PBEsol run on MgCdS2 in P3m1, neutral Mg-on-Cd antisite (site 1 of 2), 32-atom cell, from the pure elements finished: formation energy = -1.61 eV
LDA run on (100)-oriented tetragonal BaMnPF surface in P4/nmm, tetragonal, 3.9 Å slab finished: net magnetic moment = 0.81 μB/atom
r2SCAN run on Ti2Pt2Pd in P4/mbm, neutral H interstitial, 30-atom cell finished: density of states within about 0.4 eV of the Fermi level = 0.635 states/eV per atom
PBEsol run on triclinic bismuth tantalate in P-1, triclinic, P replacing O (site 3 of 8), 1/16 substitution (remark: doubtful) finished: calculated widest gap near the Fermi level = 0.836 eV; vs measured: undoped BiTaO4 (P-1): band gap = 2.77 eV (powder, UV-visible diffuse reflectance)
PBEsol run on monoclinic Ir6CoNi in C2/m, monoclinic, neutral vacant Ir site (next to 2 Co, 8 Ir and 2 Ni), 32-atom supercell, referenced to the pure elements finished: formation energy = 2.67 eV
HSE06 run on (110)-oriented tetragonal TiTaNbRu3 surface in P4mm, tetragonal, 8.6 Å slab finished: work function = 4.72 eV
r2SCAN run on orthorhombic Nb3Ir5 in Amm2, orthorhombic finished: formation energy = -0.58 eV/atom
v2-sregTM run on Sr5Mg, (10-10) film, t_film ≈ 12 Å, surface ∥ parent {11-20}_hex, Ba replacing the outermost Sr finished: work function = 2.51 eV
r2SCAN run on tetragonal Cr2NiB2 in P4/mbm, tetragonal, neutral Cr on the Ni site, 40-atom supercell, referenced to the pure elements finished: formation energy = -0.17 eV
r2SCAN+SOC run on rhombohedral SrRu2IrGa4 in R-3m, rhombohedral, neutral vacant Ga site (4-fold site), periodic cell with 32 atoms finished: density of states within about 0.4 eV of the Fermi level = 0.546 states/eV per atom
LDA run on orthorhombic Hf2Cu3Ga in Fmmm, orthorhombic (remark: doubtful: it includes the strain energy of another functional's geometry) finished: formation energy = -0.25 eV/atom
r2SCAN+D3(BJ) run on monoclinic NbNi2Te2Se in P21/m, monoclinic finished: volume = 21.3 Å³/atom
r2SCAN run on Mg14CrGa in P-6m2, neutral Cr-on-Mg antisite (next to 1 Cr, 1 Ga and 10 Mg), 32-atom cell, from the pure elements finished: formation energy = 0.74 eV
HSE06 run on monoclinic Sr2GeNAs in P21/m, monoclinic finished: shortest distance between two atoms = 1.848 Å
r2SCAN run on (001)-oriented orthorhombic Au5Ag6Zn surface in Immm, orthorhombic, 18.1 Å slab finished: surface energy = 1.02 J/m2
HSE06 run on SrGa6 in P4/mmm, neutral B interstitial, 28-atom cell, Ga-rich (remark: doubtful: it includes the strain energy of another functional's geometry) finished: formation energy = 3.55 eV